Computed values

ordered Cd$_{0.2}$Hg$_{0.4}$Zn$_{0.4}$Te(010) surface (#8) (8.8 Å film) was studied in GGA-PBE, where its electron affinity equals 3.4 eV.
Within GGA-PBE, ordered Si$_{0.5}$Ge$_{0.5}$(100) surface (#51) (7.9 Å film, hydrogen-capped) is found to have an electron affinity of 3.3 eV.
The (11-20) surface of ilmenite NaSbO3 (R-3) (5.3 Å film) was studied in r²SCAN (remark: doubtful: the cells may differ in a second way, such as a distortion that only some of them made, so their differences needn't come from the stated change), where its electron affinity equals 4.2 eV.
K$_{2}$PtC$_{2}$(11$\bar{2}$0) surface (#164) (10.2 Å film) was studied in TPSS, where its electron affinity equals 1.4 eV.
ordered Ge$_{0.5}$Si$_{0.5}$O$_{2}$(100) surface (#113) (6.5 Å film) was studied in GGA-PBEsol, where its electron affinity equals 5.6 eV.
The (11-20) surface of PbMgSeTe (R3m) (8.5 Å film) was studied in HSE06, where its electron affinity equals 3.3 eV.
A sheet of WSeTe (Pnnm) (1 layer) was studied in HSE06@PBE, where its electron affinity equals 3.0 eV.
monoclinic zirconia(001) surface (7.8 Å film) was studied in HSE06@PBE, where its electron affinity equals 2.6 eV. In experiments on ZrO2 (phase not stated), the electron affinity is 2.07 eV.
Within revPBE, the (110) surface of zinc-blende BP (F-43m) (6.4 Å film) is found to have an electron affinity of 4.9 eV.
Within GGA-PBE, ScGaO$_{3}$(001) surface (#12) (5.9 Å film) is found to have an electron affinity of 4.0 eV.
Within PBEsol+U, a sheet of Cu2WS2Se2 (Cmm2) (2 layers) (remark: doubtful) is found to have an electron affinity of 4.6 eV.
β-gallium oxide(100) surface (#12) (11.9 Å film) was studied in PBE+D3, where its electron affinity equals 4.8 eV. In the lab, it shows an electron affinity of 4 eV (single crystal, (100) face, photoemission spectroscopy).
Within HSE06, a two-dimensional crystal of 1T-tin diselenide (#164) (1 layer) is found to have an electron affinity of 5.1 eV. Measurements on SnSe2 (P-3m1) find an electron affinity of 5.18 eV (n-type).
indium nitride(10$\bar{1}$0) surface (9.1 Å film) was studied in HSE06, where its electron affinity equals 4.5 eV. In experiments on InN (P63mc), the electron affinity is 5.7 eV.
Within GGA-PBEsol, the (001) surface of Al2SiO5 (Cmcm) (9.1 Å film) is found to have an electron affinity of 2.8 eV.
Within GGA-PBE, Os$_{2}$P$_{2}$NCl(010) surface (#7) (5.6 Å film) is found to have an electron affinity of 4.6 eV.
Within HSE06@PBE, a two-dimensional crystal of orthorhombic germanium monosulfide (#62) (4 layers) is found to have an electron affinity of 3.3 eV. Measurements on GeS (Pnma) find an electron affinity of 4.11 eV (photoemission ionisation energy minus band gap).
A two-dimensional crystal of ordered As$_{2}$Te$_{1.5}$Se$_{1.5}$ was studied in HSE06@PBE (remark: doubtful), where its electron affinity equals 3.4 eV.
Sr$_{2}$TiSnO$_{6}$(100) surface (#87) (5.6 Å film) was studied in GGA-PBEsol, where its electron affinity equals 2.4 eV.
Mg$_{2}$AsI(11$\bar{2}$0) surface (#160) (8.9 Å film) was studied in PW91, where its electron affinity equals 3.8 eV.
A two-dimensional crystal of Hf$_{3}$S$_{4}$Se$_{2}$ was studied in MS2, where its electron affinity equals 5.1 eV.
A two-dimensional crystal of Sn$_{3}$S$_{4}$Se$_{2}$ (#12) (1 layer) was studied in GGA-PBE, where its electron affinity equals 5.2 eV.
Within PW91, strontium zirconate(100) surface (#62) (11.6 Å film) is found to have an electron affinity of 2.0 eV.
ordered Sc$_{0.5}$Al$_{0.5}$N(11$\bar{2}$0) surface (#166) (7.6 Å film) was studied in LDA, where its electron affinity equals 3.4 eV.